Simulation summary

Calculations on Cu2SiSe2S in Cmc21 with DFT-r2SCAN yield a κ_L along a at room temperature (BTE, r2SCAN) of 3.96 W/m·K, a b-axis lattice thermal conductivity at room temperature from the Boltzmann transport equation with r2SCAN of 3.95 W/m·K, a c-axis lattice thermal conductivity at room temperature from the Boltzmann transport equation with r2SCAN of 4.67 W/m·K, a phonon mean free path at 50% cumulative lattice thermal conductivity at room temperature (BTE, r2SCAN) of 193.0 nm, a r2SCAN-BTE orientationally averaged lattice thermal conductivity at room temperature in the isotopically pure limit of 4.22 W/m·K and a 4ph share of heat-carrying phonon scattering at room temperature in r2SCAN of 14 %.
With DFT-r2SCAN, we obtain for YZr₂Co₂NiSb₃ in Imm2, No. 44 a κ_L along a at room temperature (BTE, r2SCAN) of 12.41 W/m·K, a b-axis lattice thermal conductivity at room temperature from the Boltzmann transport equation with r2SCAN of 9.86 W/m·K, a c-axis lattice thermal conductivity at room temperature from the Boltzmann transport equation with r2SCAN of 12.34 W/m·K, a phonon mean free path at 50% cumulative lattice thermal conductivity at room temperature (BTE, r2SCAN) of 29.3 nm, a r2SCAN-BTE orientationally averaged lattice thermal conductivity at room temperature in the isotopically pure limit of 11.81 W/m·K and a 4-phonon to total scattering rate ratio for heat-carrying modes (phonon BTE, r2SCAN, 300 K) of 4.9 %.
With DFT-r2SCAN, we obtain for ZrCoBi in F-43m a κ_L along a at room temperature (BTE, r2SCAN) of 17.20 W/m·K, a b-axis lattice thermal conductivity at room temperature from the Boltzmann transport equation with r2SCAN of 17.20 W/m·K, a c-axis lattice thermal conductivity at room temperature from the Boltzmann transport equation with r2SCAN of 17.20 W/m·K, a phonon mean free path at 50% cumulative lattice thermal conductivity at room temperature (BTE, r2SCAN) of 59.9 nm, a r2SCAN-BTE orientationally averaged lattice thermal conductivity at room temperature in the isotopically pure limit of 17.51 W/m·K and a 4-phonon to total scattering rate ratio for heat-carrying modes (phonon BTE, r2SCAN, 300 K) of 3.8 %. Experimentally, it has a thermal conductivity of 9 W/(m K) (polycrystal, 295 K, less the electrons' part) and a thermal conductivity of 8.9 W/(m K) (polycrystal, 295 K, less the electrons' part, laser flash).
Calculations on CaSn₂O₅ in Cmcm, No. 63 with DFT-r2SCAN yield a κ_L along a at room temperature (BTE, r2SCAN) of 5.13 W/m·K, a b-axis lattice thermal conductivity at room temperature from the Boltzmann transport equation with r2SCAN of 4.08 W/m·K, a c-axis lattice thermal conductivity at room temperature from the Boltzmann transport equation with r2SCAN of 4.37 W/m·K, a phonon mean free path at 50% cumulative lattice thermal conductivity at room temperature (BTE, r2SCAN) of 14.4 nm, a r2SCAN-BTE orientationally averaged lattice thermal conductivity at room temperature in the isotopically pure limit of 4.56 W/m·K and a 4-phonon to total scattering rate ratio for heat-carrying modes (phonon BTE, r2SCAN, 300 K) of 20.9 %.
With DFT-r2SCAN, we obtain for ZnSnP₂O₇ in P-1, No. 2 a κ_L along a at room temperature (BTE, r2SCAN) of 1.27 W/m·K, a b-axis lattice thermal conductivity at room temperature from the Boltzmann transport equation with r2SCAN of 1.97 W/m·K, a c-axis lattice thermal conductivity at room temperature from the Boltzmann transport equation with r2SCAN of 1.17 W/m·K, a phonon mean free path at 50% cumulative lattice thermal conductivity at room temperature (BTE, r2SCAN) of 9.8 nm, a r2SCAN-BTE orientationally averaged lattice thermal conductivity at room temperature in the isotopically pure limit of 1.49 W/m·K and a 4-phonon to total scattering rate ratio for heat-carrying modes (phonon BTE, r2SCAN, 300 K) of 25.9 %.
With DFT-r2SCAN, we obtain for BaCaFeN₂ in C2/m, No. 12 (remark: without scattering by spins) a κ_L along a at room temperature (BTE, r2SCAN) of 7.49 W/m·K, a b-axis lattice thermal conductivity at room temperature from the Boltzmann transport equation with r2SCAN of 6.32 W/m·K, a c-axis lattice thermal conductivity at room temperature from the Boltzmann transport equation with r2SCAN of 5.67 W/m·K, a r2SCAN-BTE orientationally averaged lattice thermal conductivity at room temperature in the isotopically pure limit of 6.24 W/m·K and a lattice contribution to the thermal conductivity at room temperature, maximized over direction (Boltzmann equation, r2SCAN functional) of 7.52 W/m·K.
With DFT-r2SCAN, we obtain for 2H-silicon carbide a κ_L along a at room temperature (BTE, r2SCAN) of 501.56 W/m·K, a b-axis lattice thermal conductivity at room temperature from the Boltzmann transport equation with r2SCAN of 501.56 W/m·K, a c-axis lattice thermal conductivity at room temperature from the Boltzmann transport equation with r2SCAN of 428.96 W/m·K, a phonon mean free path at 50% cumulative lattice thermal conductivity at room temperature (BTE, r2SCAN) of 950.3 nm, a r2SCAN-BTE orientationally averaged lattice thermal conductivity at room temperature in the isotopically pure limit of 537.80 W/m·K and a 4-phonon to total scattering rate ratio for heat-carrying modes (phonon BTE, r2SCAN, 300 K) of 1.0 %. When SiC (4H, P63mc) is measured, the thermal conductivity is 345 W/(m K) (single crystal, along c, 300 K, semi-insulating). When SiC (hexagonal α, P63mc) is measured, the thermal conductivity is 490 W/(m K) (single crystal, in the basal plane, 298 K).
Calculations on monoclinic gallium(III) selenide with DFT-r2SCAN yield a κ_L along a at room temperature (BTE, r2SCAN) of 5.64 W/m·K, a b-axis lattice thermal conductivity at room temperature from the Boltzmann transport equation with r2SCAN of 4.43 W/m·K, a c-axis lattice thermal conductivity at room temperature from the Boltzmann transport equation with r2SCAN of 6.16 W/m·K, a phonon mean free path at 50% cumulative lattice thermal conductivity at room temperature (BTE, r2SCAN) of 82.2 nm, a r2SCAN-BTE orientationally averaged lattice thermal conductivity at room temperature in the isotopically pure limit of 5.37 W/m·K and a 4-phonon to total scattering rate ratio for heat-carrying modes (phonon BTE, r2SCAN, 300 K) of 9.8 %. As measured, Ga2Se3 (phase not stated) has a thermal conductivity of 0.005 W/(cm K) (298 K, lattice part). As measured, Ga2Se3 (α, F-43m) has a thermal conductivity of 0.51 W/(m K) (300 K).
With DFT-r2SCAN, we obtain for SmScO3 in Pnma a κ_L along a at room temperature (BTE, r2SCAN) of 4.52 W/m·K, a b-axis lattice thermal conductivity at room temperature from the Boltzmann transport equation with r2SCAN of 4.21 W/m·K, a c-axis lattice thermal conductivity at room temperature from the Boltzmann transport equation with r2SCAN of 5.00 W/m·K, a phonon mean free path at 50% cumulative lattice thermal conductivity at room temperature (BTE, r2SCAN) of 65.2 nm, a r2SCAN-BTE orientationally averaged lattice thermal conductivity at room temperature in the isotopically pure limit of 4.64 W/m·K and a 4-phonon to total scattering rate ratio for heat-carrying modes (phonon BTE, r2SCAN, 300 K) of 11.0 %.
Calculations on orthorhombic beryllium silicon nitride in Pna2₁, No. 33 with DFT-r2SCAN yield a κ_L along a at room temperature (BTE, r2SCAN) of 146.64 W/m·K, a b-axis lattice thermal conductivity at room temperature from the Boltzmann transport equation with r2SCAN of 140.83 W/m·K, a c-axis lattice thermal conductivity at room temperature from the Boltzmann transport equation with r2SCAN of 145.90 W/m·K, a phonon mean free path at 50% cumulative lattice thermal conductivity at room temperature (BTE, r2SCAN) of 192.7 nm, a r2SCAN-BTE orientationally averaged lattice thermal conductivity at room temperature in the isotopically pure limit of 149.78 W/m·K and a 4-phonon to total scattering rate ratio for heat-carrying modes (phonon BTE, r2SCAN, 300 K) of 1.8 %.
Calculations on kyanite (Al₂SiO₅) in P-1, No. 2 with DFT-r2SCAN yield a κ_L along a at room temperature (BTE, r2SCAN) of 24.40 W/m·K, a b-axis lattice thermal conductivity at room temperature from the Boltzmann transport equation with r2SCAN of 21.96 W/m·K, a c-axis lattice thermal conductivity at room temperature from the Boltzmann transport equation with r2SCAN of 24.09 W/m·K, a phonon mean free path at 50% cumulative lattice thermal conductivity at room temperature (BTE, r2SCAN) of 85.5 nm, a r2SCAN-BTE orientationally averaged lattice thermal conductivity at room temperature in the isotopically pure limit of 23.47 W/m·K and a 4-phonon to total scattering rate ratio for heat-carrying modes (phonon BTE, r2SCAN, 300 K) of 2.2 %. Measurements on Al2SiO5 (P-1) find a thermal conductivity of 17.4 W/(m K) (kyanite, polycrystal, 298 K) and a thermal conductivity of 14.1 W/(m K) (kyanite, 298 K, mean over directions, natural).
With r2SCAN+rVV10, we obtain for Rb₂HgZn₂GeTe₆ in P2₁, No. 4 a κ_L along a at room temperature (BTE, r2SCAN) of 0.35 W/m·K, a b-axis lattice thermal conductivity at room temperature from the Boltzmann transport equation with r2SCAN of 0.31 W/m·K, a c-axis lattice thermal conductivity at room temperature from the Boltzmann transport equation with r2SCAN of 0.26 W/m·K, a phonon mean free path at 50% cumulative lattice thermal conductivity at room temperature (BTE, r2SCAN) of 4.0 nm, a r2SCAN-BTE orientationally averaged lattice thermal conductivity at room temperature in the isotopically pure limit of 0.31 W/m·K and a 4-phonon to total scattering rate ratio for heat-carrying modes (phonon BTE, r2SCAN, 300 K) of 29.1 %.
With DFT-r2SCAN, we obtain for Y₆WO₁₂ in R-3, No. 148 a κ_L along a at room temperature (BTE, r2SCAN) of 4.06 W/m·K, a b-axis lattice thermal conductivity at room temperature from the Boltzmann transport equation with r2SCAN of 4.06 W/m·K, a c-axis lattice thermal conductivity at room temperature from the Boltzmann transport equation with r2SCAN of 5.41 W/m·K, a phonon mean free path at 50% cumulative lattice thermal conductivity at room temperature (BTE, r2SCAN) of 41.8 nm, a r2SCAN-BTE orientationally averaged lattice thermal conductivity at room temperature in the isotopically pure limit of 4.51 W/m·K and a 4-phonon to total scattering rate ratio for heat-carrying modes (phonon BTE, r2SCAN, 300 K) of 8.7 %.
With DFT-r2SCAN, we obtain for ordered In₀.₂₅Ga₀.₇₅N in P6₃mc, No. 186 a κ_L along a at room temperature (BTE, r2SCAN) of 74.73 W/m·K, a b-axis lattice thermal conductivity at room temperature from the Boltzmann transport equation with r2SCAN of 74.73 W/m·K, a c-axis lattice thermal conductivity at room temperature from the Boltzmann transport equation with r2SCAN of 88.44 W/m·K, a phonon mean free path at 50% cumulative lattice thermal conductivity at room temperature (BTE, r2SCAN) of 367.6 nm, a r2SCAN-BTE orientationally averaged lattice thermal conductivity at room temperature in the isotopically pure limit of 86.69 W/m·K and a 4-phonon to total scattering rate ratio for heat-carrying modes (phonon BTE, r2SCAN, 300 K) of 4.0 %. Measurements on In0.25Ga0.75N (alloy, P63mc) find a thermal conductivity of 2.8 W/(m K) (film, 608 nm, 295 K, time-domain thermoreflectance).
With r2SCAN+rVV10, we obtain for InAsS₄ in I-4, No. 82 a κ_L along a at room temperature (BTE, r2SCAN) of 2.19 W/m·K, a b-axis lattice thermal conductivity at room temperature from the Boltzmann transport equation with r2SCAN of 2.19 W/m·K, a c-axis lattice thermal conductivity at room temperature from the Boltzmann transport equation with r2SCAN of 3.37 W/m·K, a phonon mean free path at 50% cumulative lattice thermal conductivity at room temperature (BTE, r2SCAN) of 32.9 nm, a r2SCAN-BTE orientationally averaged lattice thermal conductivity at room temperature in the isotopically pure limit of 2.60 W/m·K and a 4-phonon to total scattering rate ratio for heat-carrying modes (phonon BTE, r2SCAN, 300 K) of 12.0 %.
Calculations on spinel magnesium orthosilicate with DFT-r2SCAN yield a κ_L along a at room temperature (BTE, r2SCAN) of 33.37 W/m·K, a b-axis lattice thermal conductivity at room temperature from the Boltzmann transport equation with r2SCAN of 33.37 W/m·K, a c-axis lattice thermal conductivity at room temperature from the Boltzmann transport equation with r2SCAN of 33.37 W/m·K, a phonon mean free path at 50% cumulative lattice thermal conductivity at room temperature (BTE, r2SCAN) of 60.7 nm, a r2SCAN-BTE orientationally averaged lattice thermal conductivity at room temperature in the isotopically pure limit of 34.49 W/m·K and a 4-phonon to total scattering rate ratio for heat-carrying modes (phonon BTE, r2SCAN, 300 K) of 3.4 %. Experimentally, Mg2SiO4 (forsterite, Pnma) has a thermal conductivity of 3.3 W/(m K) (ceramic).
With r2SCAN+rVV10, we obtain for OsAsS in Pbca, No. 61 a κ_L along a at room temperature (BTE, r2SCAN) of 29.53 W/m·K, a b-axis lattice thermal conductivity at room temperature from the Boltzmann transport equation with r2SCAN of 31.93 W/m·K, a c-axis lattice thermal conductivity at room temperature from the Boltzmann transport equation with r2SCAN of 27.82 W/m·K, a phonon mean free path at 50% cumulative lattice thermal conductivity at room temperature (BTE, r2SCAN) of 154.6 nm, a r2SCAN-BTE orientationally averaged lattice thermal conductivity at room temperature in the isotopically pure limit of 30.40 W/m·K and a 4-phonon to total scattering rate ratio for heat-carrying modes (phonon BTE, r2SCAN, 300 K) of 1.2 %.
Calculations on Zn₂SnSiAs₄ in I-4, No. 82 with DFT-r2SCAN yield a κ_L along a at room temperature (BTE, r2SCAN) of 15.11 W/m·K, a b-axis lattice thermal conductivity at room temperature from the Boltzmann transport equation with r2SCAN of 15.11 W/m·K, a c-axis lattice thermal conductivity at room temperature from the Boltzmann transport equation with r2SCAN of 14.60 W/m·K, a phonon mean free path at 50% cumulative lattice thermal conductivity at room temperature (BTE, r2SCAN) of 213.1 nm, a r2SCAN-BTE orientationally averaged lattice thermal conductivity at room temperature in the isotopically pure limit of 15.43 W/m·K and a 4ph share of heat-carrying phonon scattering at room temperature in r2SCAN of 9 %.
With DFT-r2SCAN, we obtain for CsBaSb in Pnma, No. 62 a κ_L along a at room temperature (BTE, r2SCAN) of 0.63 W/m·K, a b-axis lattice thermal conductivity at room temperature from the Boltzmann transport equation with r2SCAN of 1.07 W/m·K, a c-axis lattice thermal conductivity at room temperature from the Boltzmann transport equation with r2SCAN of 0.84 W/m·K, a phonon mean free path at 50% cumulative lattice thermal conductivity at room temperature (BTE, r2SCAN) of 15.0 nm, a r2SCAN-BTE orientationally averaged lattice thermal conductivity at room temperature in the isotopically pure limit of 0.85 W/m·K and a 4-phonon to total scattering rate ratio for heat-carrying modes (phonon BTE, r2SCAN, 300 K) of 15.0 %.
Calculations on Cs₄CdGa₁₂Sb₆P₄ in R-3, No. 148 with DFT-r2SCAN yield a κ_L along a at room temperature (BTE, r2SCAN) of 1.45 W/m·K, a b-axis lattice thermal conductivity at room temperature from the Boltzmann transport equation with r2SCAN of 1.45 W/m·K, a c-axis lattice thermal conductivity at room temperature from the Boltzmann transport equation with r2SCAN of 1.45 W/m·K, a phonon mean free path at 50% cumulative lattice thermal conductivity at room temperature (BTE, r2SCAN) of 77.5 nm, a r2SCAN-BTE orientationally averaged lattice thermal conductivity at room temperature in the isotopically pure limit of 1.45 W/m·K and a 4-phonon to total scattering rate ratio for heat-carrying modes (phonon BTE, r2SCAN, 300 K) of 6.1 %.
Calculations on dicalcium aluminate (Ca₂Al₂O₅) in Ima2, No. 46 with DFT-r2SCAN yield a κ_L along a at room temperature (BTE, r2SCAN) of 4.64 W/m·K, a b-axis lattice thermal conductivity at room temperature from the Boltzmann transport equation with r2SCAN of 5.50 W/m·K, a c-axis lattice thermal conductivity at room temperature from the Boltzmann transport equation with r2SCAN of 6.24 W/m·K, a phonon mean free path at 50% cumulative lattice thermal conductivity at room temperature (BTE, r2SCAN) of 31.7 nm, a r2SCAN-BTE orientationally averaged lattice thermal conductivity at room temperature in the isotopically pure limit of 5.47 W/m·K and a 4-phonon to total scattering rate ratio for heat-carrying modes (phonon BTE, r2SCAN, 300 K) of 10.9 %.
With DFT-r2SCAN, we obtain for lutetium oxyhydride (LuHO) in P2₁/c, No. 14 a κ_L along a at room temperature (BTE, r2SCAN) of 14.71 W/m·K, a b-axis lattice thermal conductivity at room temperature from the Boltzmann transport equation with r2SCAN of 26.36 W/m·K, a c-axis lattice thermal conductivity at room temperature from the Boltzmann transport equation with r2SCAN of 28.85 W/m·K, a phonon mean free path at 50% cumulative lattice thermal conductivity at room temperature (BTE, r2SCAN) of 100.3 nm, a r2SCAN-BTE orientationally averaged lattice thermal conductivity at room temperature in the isotopically pure limit of 23.58 W/m·K and a 4-phonon to total scattering rate ratio for heat-carrying modes (phonon BTE, r2SCAN, 300 K) of 3.0 %.
With DFT-r2SCAN, we obtain for Lu4HfGe2O12 in Cm a κ_L along a at room temperature (BTE, r2SCAN) of 10.76 W/m·K, a b-axis lattice thermal conductivity at room temperature from the Boltzmann transport equation with r2SCAN of 13.08 W/m·K, a c-axis lattice thermal conductivity at room temperature from the Boltzmann transport equation with r2SCAN of 11.38 W/m·K, a phonon mean free path at 50% cumulative lattice thermal conductivity at room temperature (BTE, r2SCAN) of 98.3 nm, a r2SCAN-BTE orientationally averaged lattice thermal conductivity at room temperature in the isotopically pure limit of 11.81 W/m·K and a 4-phonon to total scattering rate ratio for heat-carrying modes (phonon BTE, r2SCAN, 300 K) of 2.8 %.
Calculations on CdZnSb₃As in P2₁/c, No. 14 with DFT-r2SCAN yield a κ_L along a at room temperature (BTE, r2SCAN) of 3.95 W/m·K, a b-axis lattice thermal conductivity at room temperature from the Boltzmann transport equation with r2SCAN of 4.08 W/m·K, a c-axis lattice thermal conductivity at room temperature from the Boltzmann transport equation with r2SCAN of 5.14 W/m·K, a phonon mean free path at 50% cumulative lattice thermal conductivity at room temperature (BTE, r2SCAN) of 158.1 nm, a r2SCAN-BTE orientationally averaged lattice thermal conductivity at room temperature in the isotopically pure limit of 4.38 W/m·K and a 4-phonon to total scattering rate ratio for heat-carrying modes (phonon BTE, r2SCAN, 300 K) of 11.0 %.